Calculations on Cd3ZnSe3Te (Pm) with r2SCAN yield an enthalpy of formation of -0.72 eV atom⁻¹. With PBEsol, we obtain for Y3C2 (R-3m) (at 1 GPa) a cell volume per atom of 20.3 Å³ per atom. With MS1, we obtain for Ba2PdCu3Ga4 (P-4m2) an electronic density of states near the Fermi level (within about 0.2 eV) of 0.461 states/eV per atom. With v2-sregTM, we obtain for CaRuC (P4/nmm) (at 6 GPa) an electronic density of states near the Fermi level (within about 0.2 eV) of 0.522 states/eV per atom. Calculations on HfTi2N2 (Immm) with PBEsol yield a lowest zone-center optical phonon frequency (negative if imaginary) of 159.0 cm^-1. With r2SCAN, we obtain for Ba7GaBi2O2 (I4/mmm) a cell volume per atom of 35.2 Å³ per atom. Calculations on Ag2Al (I4/mmm) with PBEsol yield an electronic density of states near the Fermi level (within about 0.2 eV) of 0.216 states/eV per atom, a mean magnitude of the group velocity on the Fermi surface of 12.07 10⁵ m/s, an elastic stiffness constant C11 of 120.3 GPa, an elastic stiffness constant C12 of 120.6 GPa, an elastic stiffness constant C13 of 104.3 GPa and an elastic stiffness constant C33 of 151.2 GPa. Calculations on MoCoNi2 (P4/mmm) with r2SCAN yield a cell volume per atom of 11.5 Å³ per atom. Calculations on Hf6InBi (Pm-3) (on the lattice of Ti6InBi) with HSE12s yield an electronic density of states near the Fermi level (within about 0.2 eV) of 0.808 states/eV per atom. With MACE-MPA-0 (machine-learned potential), we obtain for Y2Re2CSi2 (C2/m) (at 12 GPa) a cell volume per atom of 15.9 Å³ per atom. With BLYP, we obtain for BaPbTi2O6 (Amm2) (+2.4% uniaxial strain along [010]) a theoretical Eg of 2.71 eV. Calculations on Nb4Mo8IrRh3 (Cm) (-3% biaxial strain in the (001) plane) with HSE06 yield an electronic density of states near the Fermi level (within about 0.4 eV) of 0.706 states/eV per atom, a ΔE vs. the undeformed cell of 50.72 meV/atom and an average in-plane stress (σxx + σyy)/2 (tensile > 0) of -18.02 GPa. Calculations on Al4BAs5 (I-4m2) (on the lattice of Al4BP5) with HSE06 yield an average nearest-neighbor distance of 2.273 Å and an average As-site bond length (4 nearest neighbors) of 2.296 Å. With r2SCAN, we obtain for MgSe (R3m) a harmonic average of the effective mass of holes over crystal directions of 0.611 m0. With r2SCAN, we obtain for Ca6W2N6O (R-3) (remark: doubtful) an electron band mass of 1.71 m0. With LAK, we obtain for WO3 (P-42_1m) (-1.6% uniaxial strain along [001]) (remark: doubtful) an electron band mass of 0.43 m0. As measured, unstrained WO3 (P21/c) has an electron mass of 0.9 m_e (298 K, approximate value). With PBEsol, we obtain for ZrIr2Au (P4/mmm) (-2% uniaxial strain along [001]) a cell volume per atom of 15.8 Å³ per atom. Calculations on BiIn2SbTe6 (Cm) with vdW-DF3-opt1 yield an electronic density of states near the Fermi level (within about 0.2 eV) of 0.139 states/eV per atom. Calculations on V2Mo5 (C2/m) with LDA yield an electronic density of states near the Fermi level (within about 0.2 eV) of 0.577 states/eV per atom. With HSE06, we obtain for GeS2 (I-42d) (+1% biaxial strain in the (100) plane) a cell volume per atom of 25.0 Å³ per atom. Experimentally, unstrained GeS2 (I-42d) has a volume of 22.88 Å³/atom (diffraction). Calculations on Rh4Cu2In2BC (I4/mmm) (+6.75% shear strain between [110] and [001]) with HSE06 yield a theoretical Eg of 0.00 eV. Calculations on SrAuS2 (R-3m) with MACE-MPA-0 (machine-learned potential) yield a lowest zone-center optical phonon frequency (negative if imaginary) of 74.39 cm^-1. With GAM, we obtain for CsInZnSe2 (Cmme) (remark: doubtful: the gap is so narrow that the bands may be crossed or inverted) a theoretical Eg of 0.10 eV. Calculations on C3H3BrN2O3 (P2_1/m) (-0.5% biaxial strain in the (001) plane) with HSE06+D3 yield a theoretical lowest direct bandgap of 4.287 eV, a ΔE vs. the undeformed cell of 0.129 meV/atom and an average in-plane stress (σxx + σyy)/2 (tensile > 0) of -0.088 GPa.